{"compound": "ordered CaAl1.5Ga2.5", "space_group": "C222", "method": "HSE06", "remark": "doubtful: it includes the strain energy of another functional's geometry", "formation energy from the elements [eV per atom]": -0.4}
{"compound": "Hf2TaAg", "space_group": "Ama2", "method": "r2SCAN+SOC", "remark": "doubtful: it includes the strain energy of another functional's geometry", "formation energy from the elements [eV per atom]": 0.1}
{"compound": "Sc3BiS6", "space_group": "P21/m", "method": "PET-MAD-S 1.6 (machine-learned potential)", "formation energy from the elements [eV per atom]": -1.7}
{"compound": "RaCaScSbO6", "space_group": "F-43m", "method": "HSE06", "formation energy from the elements [eV per atom]": -2.7}
{"compound": "PbGe3O8", "space_group": "P2", "method": "MACE-MPA-0 (machine-learned potential)", "formation energy from the elements [eV per atom]": -1.5}
{"compound": "LaSO", "space_group": "Cmce", "method": "MACE-MPA-0 (machine-learned potential)", "formation energy from the elements [eV per atom]": -2.8}
{"compound": "ordered Zn0.4Cd0.2Hg0.4Se0.4Te0.6", "space_group": "Cm", "method": "PBEsol", "formation energy from the elements [eV per atom]": -0.3}
{"compound": "MgZnSiO4", "space_group": "Cm", "method": "SevenNet-0+D3(BJ) (machine-learned potential)", "formation energy from the elements [eV per atom]": -2.3}
{"compound": "ordered Hf0.75Zr0.25Se1.25Te0.75", "space_group": "Cm", "method": "HSE06+D3(BJ)", "formation energy from the elements [eV per atom]": -1.3}
{"compound": "Ni5Cu7", "space_group": "P3m1", "method": "r2SCAN", "remark": "doubtful: it includes the strain energy of another functional's geometry", "formation energy from the elements [eV per atom]": 0.0}
{"compound": "Ni8InSn2", "space_group": "Immm", "method": "OFR2", "remark": "doubtful: it includes the strain energy of another functional's geometry", "formation energy from the elements [eV per atom]": -0.1}
{"compound": "BaSi2", "space_group": "C2/m", "method": "LDA", "remark": "doubtful: it includes the strain energy of another functional's geometry", "formation energy from the elements [eV per atom]": -0.4, "measured": "BaSi2 (Pnma): formation enthalpy -140 kJ/mol (powder, Knudsen effusion vapour pressures)"}
{"compound": "TaMoTe4", "space_group": "Pmn21", "method": "rVV10", "formation energy from the elements [eV per atom]": -0.2}
{"compound": "Ag2SnSTe2", "space_group": "Cmc21", "method": "HSE06", "formation energy from the elements [eV per atom]": -0.2}
{"compound": "BaPbTiNbO6", "space_group": "I4/mmm", "method": "rMS-RPBEl", "remark": "doubtful: it includes the strain energy of another functional's geometry", "formation energy from the elements [eV per atom]": -2.4}
{"compound": "Ni2Si", "space_group": "Fm-3m", "method": "PBEsol", "formation energy from the elements [eV per atom]": -0.4, "measured": "Ni2Si (anti-PbCl2 type, low-temperature form, Pnma): formation enthalpy -132 kJ/mol (298 K)"}